Mn2TiN3 (I4/mmm) by DFT-r2SCAN -> modulus of rigidity (G) 137 GPa, elastic modulus 337 GPa
AlLuO₃ (Pnma) by DFT-r2SCAN -> modulus of rigidity (G) 128 GPa, elastic modulus 323 GPa
alpha-SnS (Pnma) by DFT-r2SCAN -> modulus of rigidity (G) 19 GPa, elastic modulus 45 GPa; vs expt.: shear modulus 23.11 GPa (polycrystal, 97% dense, ultrasonic speeds), Young's modulus 39.6 GPa (ultrasonic pulse echo)
Ir₁₂K₅Si₁₂Th₄ (Cmmm) by r2SCAN+rVV10 -> modulus of rigidity (G) 19 GPa, elastic modulus 46 GPa
Zr6Ge5 (Ibam) by DFT-r2SCAN -> modulus of rigidity (G) 78 GPa, elastic modulus 195 GPa
CsHf₂SeTe₃ (P2₁/m) by DFT (LDA) -> modulus of rigidity (G) 16 GPa, elastic modulus 41 GPa
Ni₄O₈Sr (R-3m) by r2SCAN+U -> modulus of rigidity (G) 53 GPa, elastic modulus 135 GPa
N₁₆ScZr₁₁ (C2/m) by DFT-r2SCAN -> modulus of rigidity (G) 107 GPa, elastic modulus 268 GPa
BaIr2Zn2 (I4/mmm) by DFT-r2SCAN -> modulus of rigidity (G) 43 GPa, elastic modulus 114 GPa
YbMgHf2S6 (C2/m) by DFT-r2SCAN -> modulus of rigidity (G) 35 GPa, elastic modulus 86 GPa
AlSi₁₁Y₁₆ (P-4) by DFT-r2SCAN -> modulus of rigidity (G) 44 GPa, elastic modulus 109 GPa
Cl₃PbRb (Pnma) by DFT-PBEsol -> modulus of rigidity (G) 8 GPa, elastic modulus 20 GPa